DFT results

At the DFT (r2SCAN) level, TiCd3 (space group Pmmn) shows a volume per atom of 20.0 Å³/atom.
According to r2SCAN+rVV10, WPtSe2Te2 (space group P-3m1) has a volume per atom of 24.0 Å³/atom.
According to DFT-LDA, ordered GaP0.2As0.8 (space group Imm2) has a volume per atom of 21.9 Å³/atom.
According to DFT (PBEsol), BaLa2MgS5 (space group I4/mcm) has a volume per atom of 24.0 Å³/atom.
At the hybrid DFT (HSE06) level, Ag8In3Sn (space group R3m) (uniaxially strained by +3% along [0001]) shows a volume per atom of 20.8 Å³/atom.
According to PET-OMAD-S (machine-learned potential), Ti4W5 (space group P-3m1) has a volume per atom of 15.6 Å³/atom.
According to DFT (r2SCAN), Ca2LaIn9 (space group I4/mmm) (ordered, space group I4/mmm, 67% unlike pairs) has a volume per atom of 26.2 Å³/atom.
According to DFT (PBEsol), Sr3Al3Si2SbO14 (space group P321) (+0.75% equibiaxial strain in (0001)) has a volume per atom of 12.8 Å³/atom.
According to DFT (r2SCAN), Sn2Pb2GeSTe4 (space group Imm2) (+0.5% equibiaxial strain in (001)) has a volume per atom of 32.0 Å³/atom.
At the DFT (PBEsol) level, Sn2GeN (space group P6_3/mmc) shows a volume per atom of 18.4 Å³/atom.
At the DFT (r2SCAN) level, Pd2AuCoSn4 (space group P-3m1) shows a volume per atom of 19.8 Å³/atom.
According to DFT-LDA, gamma-Ge2SiN4 (-2.25% equibiaxial strain in (001)) has a volume per atom of 8.9 Å³/atom.
At the rev-vdW-DF2 level, cubic GeTe (space group Fm-3m) shows a volume per atom of 26.8 Å³/atom. When GeTe (Fm-3m) is measured, the volume is 26.81 Å³/atom (diffraction).
At the MACE-MPA-0 (machine-learned potential) level, Hf2Co7 (space group C2/m) shows a volume per atom of 12.9 Å³/atom.
At the MACE-MPA-0 (machine-learned potential) level, Li8SnPbO8 (space group Amm2) shows a volume per atom of 11.3 Å³/atom.
At the r2SCAN+D3(BJ) level, Nb2W2S7Se (space group P3m1) shows a volume per atom of 19.0 Å³/atom.